- DyCrTeO6 (P-31c): r²SCAN+U volume per atom 12 Å³/atom
- In2Te2S (Cc): r²SCAN+rVV10 volume per atom 33 Å³/atom
- CsVTeO6 (Imma): r2SCAN volume per atom 14 Å³/atom
- Nd2IrAg (P21/m): PBEsol volume per atom 24 Å³/atom
- BiRhSe (P213): r²SCAN+rVV10 volume per atom 21 Å³/atom
- perovskite YVO3 (Pnma): PBE0 volume per atom 11 Å³/atom [measured: volume 11.14 Å³/atom (diffraction)]
- NbBO4 (I41/amd): HSE06 volume per atom 9 Å³/atom [measured: volume 8.81 Å³/atom (diffraction)]
- Bi8S3 (R-3m): r2SCAN volume per atom 32 Å³/atom
- SnV3O8 (P1): r²SCAN+U volume per atom 10 Å³/atom
- BiRuO4 (P21/c): r2SCAN volume per atom 13 Å³/atom
- Sc2BiTe (R-3m): r2SCAN volume per atom 26 Å³/atom
- ZrNiSb (Pnma): r2SCAN volume per atom 18 Å³/atom
- Pt5Ag7 (Pm): vdW-DF3-opt2 volume per atom 16 Å³/atom
- La2GeSi2 (Cmcm): r²SCAN+rVV10 volume per atom 24 Å³/atom
- DyAlO3 perovskite: PBE0 volume per atom 10 Å³/atom
- scheelite SrWO4 (I41/a): r2SCAN volume per atom 15 Å³/atom
- Zn3In2Te6 (R3): r²SCAN+rVV10 volume per atom 32 Å³/atom
- Li5NbO5 (C2/m): HSE06 volume per atom 10 Å³/atom
- Ba5SrO6 (C2/m): HSE06 volume per atom 20 Å³/atom
- Rb2TiV2O8 (P4bm): r2SCAN volume per atom 17 Å³/atom
- NaInS2 (R-3m): r²SCAN+rVV10 volume per atom 21 Å³/atom [measured: volume 20.76 Å³/atom (diffraction)]
- V5Ge3 (P63/mcm): r2SCAN volume per atom 14 Å³/atom [measured: volume 14.23 Å³/atom (diffraction)]
- MnSn2 (I4/mcm): r2SCAN volume per atom 21 Å³/atom [measured: volume 20.13 Å³/atom (diffraction)]
- Ag2GaBSe4 (I-4): HSE06 volume per atom 22 Å³/atom
- SmAuSn (P63mc): r2SCAN volume per atom 24 Å³/atom
- NaDyPb6 (P4/mmm): r2SCAN volume per atom 29 Å³/atom
- CsPb12 (I4/mmm): r2SCAN volume per atom 34 Å³/atom
- Nb3Te2 (I4/mmm): r2SCAN volume per atom 23 Å³/atom
- ScSbSe3 (Pnma): HSE06+D3 volume per atom 25 Å³/atom
- SrIr2Si2 (I4/mmm): revTPSS volume per atom 17 Å³/atom
- SrScO(BO3) (Pnma): r2SCAN volume per atom 13 Å³/atom
- MgAgBi (F-43m): r²SCAN+rVV10 volume per atom 24 Å³/atom